{"formula": "SrH2", "sg": "Fm-3m", "xc": "MS2", "V/N [Å3/atom]": 16.8, "experiment": "SrH2 (Pnma): volume = 14.93 Å³/atom (293 K, diffraction)"}
{"formula": "In5N2P3", "sg": "R3m", "xc": "r2SCAN meta-GGA", "V/N [Å3/atom]": 21.5}
{"formula": "HfZrTi2O8", "sg": "Pm", "xc": "DFT (PBEsol)", "V/N [Å3/atom]": 18.4}
{"formula": "CsCl-type MgPd", "sg": "Pm-3m", "xc": "DFT (PBEsol)", "V/N [Å3/atom]": 15.6, "experiment": "volume = 15.78 Å³/atom (diffraction)"}
{"formula": "MoTe4Br", "sg": "P-1", "xc": "PET-OMat-S+D3(BJ) (machine-learned potential)", "V/N [Å3/atom]": 28.8}
{"formula": "TaW", "sg": "Cmmm", "xc": "DFT (PBE)", "V/N [Å3/atom]": 17.0}
{"formula": "beta-Li2SO4", "xc": "SevenNet-0 (machine-learned potential)", "V/N [Å3/atom]": 12.3, "experiment": "volume = 11.70 Å³/atom (diffraction)"}
{"formula": "PtPdSi2", "sg": "Pmn21", "xc": "DFT (PBE)", "V/N [Å3/atom]": 15.2}
{"formula": "Ba2Pb2Hf2ZrTiO12", "sg": "Fmmm", "xc": "SevenNet-l3i5+D3(BJ) (machine-learned potential)", "V/N [Å3/atom]": 14.1}
{"formula": "BaSrO2", "sg": "R-3m", "xc": "DFT (PBE)", "V/N [Å3/atom]": 19.5}
{"formula": "Al3NP2", "sg": "Pm", "xc": "r2SCAN meta-GGA", "V/N [Å3/atom]": 16.5}
{"formula": "FeB-type TiSi", "sg": "Pnma", "xc": "MACE-MPA-0 (machine-learned potential)", "V/N [Å3/atom]": 14.7}
{"formula": "SnGeS2Se2", "sg": "Pm", "xc": "PBE+D3(BJ)", "V/N [Å3/atom]": 22.4}
{"formula": "sudburyite (PdSb)", "sg": "P63/mmc", "xc": "DFT-LDA", "V/N [Å3/atom]": 19.8, "experiment": "volume = 20.10 Å³/atom (diffraction)"}
{"formula": "LaSO", "sg": "Cmce", "xc": "DFT (PBE)", "V/N [Å3/atom]": 19.7, "experiment": "volume = 19.43 Å³/atom (diffraction)"}
{"formula": "Y2AlInN4", "sg": "Pmm2", "xc": "PET-OMAD-S (machine-learned potential)", "V/N [Å3/atom]": 12.4}
{"formula": "Zr2TiSnO8", "sg": "I-4m2", "xc": "rigid-ion Morse (force field)", "V/N [Å3/atom]": 12.9}
{"formula": "SnGeSi4O12", "sg": "C222", "xc": "DFT (PBE)", "V/N [Å3/atom]": 15.6}
{"formula": "Sn3Ge3Se2STe3", "sg": "Cm", "xc": "DFT (PBEsol)", "V/N [Å3/atom]": 26.0}
{"formula": "LiCoPO4", "sg": "I-4", "xc": "PET-OMat-S (machine-learned potential)", "V/N [Å3/atom]": 12.3, "experiment": "LiCoPO4 (Pnma): volume = 10.11 Å³/atom (300 K, diffraction)"}
{"formula": "In3P2Sb", "sg": "C2221", "xc": "DFT (PBE)", "V/N [Å3/atom]": 29.5}
{"formula": "NiAgCu2", "sg": "P4mm", "xc": "MACE-MPA-0 (machine-learned potential)", "V/N [Å3/atom]": 13.3}
{"formula": "HfGeSi4N8", "sg": "Pm", "xc": "GFN1-xTB (tight binding)", "V/N [Å3/atom]": 12.2}
{"formula": "C49 TiSi2", "sg": "Cmcm", "xc": "DFT (PBEsol)", "V/N [Å3/atom]": 13.9, "experiment": "TiSi2 (Fddd): volume = 14.14 Å³/atom (diffraction)"}
{"formula": "BaSe2", "sg": "C2/c", "xc": "DFT (PBE)", "V/N [Å3/atom]": 34.0, "experiment": "volume = 33.10 Å³/atom (diffraction)"}
{"formula": "Nb2TiMoS8", "sg": "Pm", "xc": "r2SCAN meta-GGA", "V/N [Å3/atom]": 19.1}
{"formula": "MgZnSnO4", "sg": "Imma", "xc": "DFT (PBEsol)", "V/N [Å3/atom]": 11.4}
{"formula": "permingeatite (Cu3SbSe4)", "xc": "DFT (PBEsol)", "V/N [Å3/atom]": 22.1, "experiment": "volume = 22.59 Å³/atom (diffraction)"}
{"formula": "LiCo6P4", "sg": "P-6m2", "xc": "PET-OMat-S (machine-learned potential)", "V/N [Å3/atom]": 11.2}
{"formula": "NaCu3TiSe4", "sg": "P-43m", "xc": "DFT (PBEsol)", "V/N [Å3/atom]": 21.6}
{"formula": "Nb6AlIn", "sg": "Pm-3", "xc": "SevenNet-0 (machine-learned potential)", "V/N [Å3/atom]": 18.4}
{"formula": "Sb4Se3Te3", "sg": "Pm", "xc": "PBE+D3(BJ)", "V/N [Å3/atom]": 29.2}